Computed values

According to MS-B86bl, tetragonal Fe$_{2}$AlSi in P4/mmm (biaxially strained by -1.2% in the (100) plane) has a cell volume per atom of 10.7 Å³ per atom. At the vdW-DF-cx level, hexagonal Mg$_{3}$In in P6$_{3}$/mmc shows a cell volume per atom of 22.3 Å³ per atom. At the PET-OMat-S (machine-learned potential) level, ZnCd5O6 in R32 shows a cell volume per atom of 15.4 Å³ per atom. In the lab, CoMg (Fd-3m) shows a volume of 15.57 Å³/atom (diffraction). At the optPBE-vdW level, cubic CoMg in Pm$\bar{3}$m shows a cell volume per atom of 14.0 Å³ per atom. According to SCAN+rVV10, monoclinic Au$_{2}$AsPO$_{8}$ in C2 (+2.4% [010] uniaxial strain) (remark: doubtful: it relaxed to a cell whose proportions differ from the given one's by over 8%) has a cell volume per atom of 14.1 Å³ per atom. In experiments on unstrained Li2Te (Fm-3m), the volume is 22.93 Å³/atom (diffraction). At the DFT (r2SCAN) level, antifluorite lithium telluride in Fm$\bar{3}$m (biaxially strained by -0.5% in the (001) plane) shows a cell volume per atom of 22.9 Å³ per atom. According to DFT-PBEsol, cubic Ni$_{3}$Zn in Pm$\bar{3}$m has a cell volume per atom of 10.9 Å³ per atom. At the hybrid DFT (HSE06) level, Nb2IrCo5 in Amm2 shows a cell volume per atom of 12.1 Å³ per atom. According to hybrid DFT (HSE06), tetragonal Sr$_{2}$HgMoO$_{6}$ in I4/m has a cell volume per atom of 13.9 Å³ per atom. At the hybrid DFT (HSE06) level, tetragonal Al$_{2}$AsBi in I$\bar{4}$2d shows a cell volume per atom of 27.0 Å³ per atom. At the hybrid DFT (HSE06) level, tetragonal BaAu$_{2}$GaGe in I$\bar{4}$m2 (biaxially strained by -2.25% in the (110) plane) shows a cell volume per atom of 23.0 Å³ per atom. According to DFT (r2SCAN), tetragonal PdAu$_{3}$ in I4/mmm has a cell volume per atom of 16.8 Å³ per atom.